Q: What does DFT-r2SCAN give for a carbon-on-nitrogen substitution in As1 Cd1 N1 Th1 in R-3m (1 in 8)?
A: The lattice parameter a is 4.190 Å, the cell parameter along the c axis is 33.34 Å, the avg. dopant–NN distance (4 neighbors) is 2.447 Å and the volume change per atom is 0.894 %.

Task: estimate the HISS result for the (110) surface of Pt3AuZn4 in P4/mmm (10.1 Å film).
Answer: vacuum work function 4.70 eV

Q: What does DFT (LDA) give for Ga1 In2 P1 Sb2(100) in I-4m2 (8.7 Å film)?
A: The ionisation energy is 4.66 eV.

Q: What does optB88-vdW give for a freestanding sheet of hafnium titanium tin sulfide Hf2TiSnS8 in C2/m (2 layers)?
A: The ionisation energy is 6.76 eV.

Experiment gives Sr2LuNbO6 (P21/c) a = 5.781, b = 5.81 Å (powder, synchrotron X-ray diffraction, on the paper's own axes).
Task: estimate the DFT-r2SCAN result for double perovskite Sr2LuNbO6.
Answer: lattice parameter a 5.774 Å, lattice constant b 5.826 Å and cell parameter along the c axis 10.00 Å

Task: estimate the HSE03 result for Ni5InSn2 in Cmmm.
Answer: theoretical band-gap energy 0.00 eV

Task: estimate the optB86b-vdW result for Li3Lu3Se5S in Cm (remark: doubtful: it includes the strain energy of another functional's geometry).
Answer: enthalpy of formation -1.75 eV atom⁻¹

Task: estimate the rev-vdW-DF2 result for a magnesium-on-calcium substitution in Ca-Nb-Pd compound CaNbPd6 in P4/mmm (1 in 4) (remark: doubtful: it includes the strain energy of another functional's geometry).
Answer: energy of substitution 0.26 eV

Q: What does DFT-PBEsol give for a lead-on-aluminum substitution in Al1 As2 Ga2 P1 in C2 (1 in 6)?
A: The energy of substitution is 2.12 eV.

Q: What does r²SCAN+D3(BJ)+SOC give for the Sc-Zr compound Sc4Zr5 in I4/mmm?
A: The density of states within about 0.2 eV of the Fermi energy is 1.301 states/eV per atom.

Q: What does AM05 give for a mercury-on-boron substitution in B1 Cl2 O3 Rb1 Zn2 in R32 (1 in 4)?
A: The net spin magnetization integrated over the cell is 1 μB and the largest single-site spin moment (m_max) is 0.389 μB.

Task: estimate the DFT-HSE06 result for Co4 Fe8 Ge3 Si1 in P-43m.
Answer: density of states within about 0.4 eV of the Fermi energy 0.461 states/eV per atom, spin polarisation in the vicinity of the Fermi level -41.83 % and largest single-site spin moment (m_max) 3.126 μB

Task: estimate the DFT-HSE06 result for Cl1 Pd6 Se7 in P21/m (middle pair) (remark: doubtful: it includes the strain energy of another functional's geometry).
Answer: pairwise interaction energy ΔE_int (positive = repulsive) -0.396 eV

Q: What does DFT (LDA) give for a sheet of CoFCl in P21/m (1 layer)?
A: The magnetic moment is 1.00 μB per atom.

Experiment gives InAs (F-43m) a work function of 4.9 eV (single crystal, (110) face, n-type).
Q: What does DFT-r2SCAN give for the (110) surface of rock-salt InAs in Fm-3m (4.0 Å film)?
A: The vacuum work function is 4.69 eV.

Q: What does PET-MAD-S 1.6 (machine-learned potential) give for a neutral germanium vacancy defect (site 5 of 6) in Ge5 Si2 in Imm2 (28-atom cell, Ge-rich)?
A: The formation energy E_f is 2.84 eV.